Within PBEsol, TaTe4 in P4/mcc is found to have a calculated density of 7.986 g/cm³, a mean nearest-neighbor separation of 2.866 Å, a length of lattice vector a of 6.509 Å, a cell length c of 6.786 Å and a mean interatomic distance between tantalum and its 8 nearest neighbouring atoms of 2.866 Å. As measured, TaTe4 (P4/mcc) has a = 6.51, c = 6.81 Å (powder X-ray diffraction). Within PBE, InGa3Sb2As2 in Amm2 is found to have a calculated density of 5.254 g/cm³, a mean nearest-neighbor separation of 2.593 Å, a length of lattice vector a of 4.319 Å, a lattice parameter b of 8.605 Å, a cell length c of 12.20 Å and a mean interatomic distance between antimony and its 4 nearest neighbouring atoms of 2.698 Å. LaBi$_3$Al$_4$O$_{12}$ (lanthanum bismuth aluminum oxide) in Im$\bar{3}$m, #229 was studied in r2SCAN, where its calculated density equals 8.299 g/cm³, its mean nearest-neighbor separation equals 2.038 Å, its length of lattice vector a equals 7.527 Å, its mean interatomic distance between lanthanum and its 12 nearest neighbouring atoms equals 2.662 Å and its mean interatomic distance between bismuth and its 12 nearest neighbouring atoms equals 2.661 Å. intermetallic NiRu$_3$ in Pm$\bar{3}$m, #221 was studied in PBEsol, where its calculated density equals 11.85 g/cm³, its mean nearest-neighbor separation equals 2.617 Å, its length of lattice vector a equals 3.702 Å, its mean interatomic distance between nickel and its 12 nearest neighbouring atoms equals 2.617 Å and its mean interatomic distance between ruthenium and its 12 nearest neighbouring atoms equals 2.617 Å. Within PBEsol, InAl$_2$GaAs$_3$Sb in Cm, #8 is found to have a calculated density of 4.749 g/cm³, a mean nearest-neighbor separation of 2.500 Å, a length of lattice vector a of 13.82 Å, a lattice parameter b of 4.170 Å, a cell length c of 7.206 Å and a β (conventional cell) of 99.79 degrees. Ba4H3FCl4 in I-42m was studied in PBE, where its calculated density equals 4.129 g/cm³, its mean nearest-neighbor separation equals 2.869 Å, its length of lattice vector a equals 6.269 Å, its cell length c equals 14.60 Å, its mean interatomic distance between fluorine and its 4 nearest neighbouring atoms equals 2.672 Å and its mean interatomic distance between hydrogen and its 4 nearest neighbouring atoms equals 2.681 Å. KLaHfTiO$_6$ in F$\bar{4}$3m, #216 was studied in PBE, where its calculated density equals 6.359 g/cm³, its mean nearest-neighbor separation equals 2.151 Å, its length of lattice vector a equals 8.055 Å, its mean interatomic distance between titanium and its 6 nearest neighbouring atoms equals 1.965 Å and its mean interatomic distance between hafnium and its 6 nearest neighbouring atoms equals 2.063 Å. CuZnS$_4$ (copper zinc sulfide) in P2$_1$/c, #14 was studied in r2SCAN, where its calculated density equals 4.228 g/cm³, its mean nearest-neighbor separation equals 2.180 Å, its length of lattice vector a equals 5.825 Å, its lattice parameter b equals 5.883 Å, its cell length c equals 5.894 Å and its β (conventional cell) equals 90.03 degrees.